Simulation summary

## Sn2SiGeO8 in Cmmm, at 4 GPa
DFT (LDA) results
m_e*: 0.23 m₀

## In2Ga3Sb5 in I-4m2
vdW-DF-cx results
atomic volume: 31.9 Å³/atom

## HfO2 in C2/m, +1.6% (100) biaxial strain
DFT (PBE) results
atomic volume: 14.9 Å³/atom
lab value: unstrained HfO2 (P21/c): volume = 11.53 Å³/atom (diffraction)

## Li8VO6 in R-3, pressure: 2.5 GPa
DFT (r2SCAN) results
electronic density of states near the Fermi level (within about 0.4 eV): 0.191 states/eV per atom
electron spin polarization in an energy window around E_F: 100 %
maximum local spin moment: 1.003 μB

## CaTiO3 in R3m
hybrid DFT (HSE06) results
calculated band-gap energy: 3.86 eV
lab value: CaTiO3 (Pnma): band gap = 3.5 eV (approximate value)

## NbW2Mo in P4mm
DFT (PBEsol) results
bulk elastic modulus: 276 GPa

## MgHgSe2 in P-4m2, lattice fixed to that of CdHgSe2
DFT (LDA) results
bulk elastic modulus: 48 GPa

## Al4PAs2Sb in Cm
DFT (PBE) results
bulk elastic modulus: 65 GPa

## Co6Zn2BN in P4/mmm
DFT (r2SCAN) results
net magnetization: 0.81 μB/atom

## LuCo4P2 in P42/mnm
SevenNet-l3i5 (machine-learned potential) results
atomic volume: 12.4 Å³/atom

## GeSiO4 in Pmn21
DFT (r2SCAN) results
remark: doubtful: it includes the strain energy of another functional's geometry
ΔH_f: -2.35 eV per atom

## α-quartz GeO2 in P3121
DFT (PBEsol) results
lowest Γ-point phonon frequency excluding acoustic modes (imaginary reported as negative): 118.4 cm⁻¹

## La5Pb3C in P63/mcm
PET-OMat-S (machine-learned potential) results
atomic volume: 31.3 Å³/atom

## InGaP2 in P3m1, +1.6% uniaxial strain along [0001], other dimensions held
DFT (LDA) results
strain energy: 2.830 meV/atom
uniaxial stress (tension positive): 2.617 GPa

## WVSe4 in P-6m2, -1.5% uniaxial strain along [1-100]
PBE+D3(BJ) results
calculated band-gap energy: 0.00 eV

## W3Nb3PtAg in Pmmm
DFT (LDA) results
calculated band-gap energy: 0.00 eV

## ZrSnSe4, sheet, -1.2% uniaxial strain in its plane, at right angles to a shortest lattice vector
DFT (PBEsol) results
electronic density of states near the Fermi level (within about 0.2 eV): 0.217 states/eV per atom

## hexagonal Pd2Ge, -1.5% (0001) biaxial strain
DFT (PBE) results
electronic density of states near the Fermi level (within about 0.2 eV): 0.232 states/eV per atom
strain energy: 2.734 meV/atom
mean in-plane stress (negative in compression): -1.730 GPa

## ZnP2O6 in Cc, +2% uniaxial strain parallel to [100]
CHGNet 0.3.0 (machine-learned potential) results
strain energy: 1.015 meV/atom
uniaxial stress (tension positive): 1.144 GPa

## TaVO5 in P21/m
DFT (PBE) results
m_e*: 2.49 m₀

## PtNiGeSi in Pm, -0.5% (010) biaxial strain
DFT (PBE) results
electronic density of states near the Fermi level (within about 0.2 eV): 0.358 states/eV per atom
strain energy: 0.426 meV/atom
mean in-plane stress (negative in compression): -0.870 GPa

## BeZnSe2 in P3m1, +1.5% [0001]/[11-20] shear strain
DFT (PBE) results
calculated smallest valence-to-conduction band gap at the same k-point: 2.109 eV

## Ba4PdO6 in R-3c
MACE-MPA-0 (machine-learned potential) results
atomic volume: 18.1 Å³/atom

## Nb2S3Se in Pm
r2SCAN+rVV10 results
remark: doubtful
electronic density of states near the Fermi level (within about 0.4 eV): 0.634 states/eV per atom

## SnTiO2Se in Pmm2
optB88-vdW results
remark: doubtful: it relaxed to a cell whose proportions differ from the given one's by over 8%
calculated band-gap energy: 0.19 eV

## ScAlO3 in C2/m, +0.75% biaxial strain in the (001) plane
DFT (LDA) results
a-axis length: 10.94 Å
unit cell dimension b: 2.986 Å
c-axis length: 6.479 Å
crystallographic density D_x: 3.909 g/cm3
mean nearest-neighbor separation: 1.904 Å
shortest O–X distance (X in the first shell): 1.791 Å
lab value: unstrained ScAlO3 (perovskite, Pnma): density = 4.28 g/cm³

## Ga4AlP5 in R3m, +6.75% shear strain between [11-20] and [1-100]
DFT (PBEsol) results
m_e*: 0.37 m₀

## WMo3O12, ultrathin sheet, isotropic in-plane strain of +1%
DFT (LDA) results
m_e*: 0.65 m₀

## MoSTe in P-3m1
PBE+D3(BJ) results
ΔH_f: -0.57 eV per atom

## Y5ScTa2O14 in C2/m
DFT (PBE) results
remark: doubtful
m_e*: 2.32 m₀

## CdCl2-type MnCl2 in R-3m, on the lattice of CdCl2
DFT (r2SCAN) results
maximum local spin moment: 4.458 μB

## tetragonal perovskite PbVO3
DFT (PBEsol) results
remark: doubtful: the gap is so narrow that the bands may be inverted
m_e*: 2.92 m₀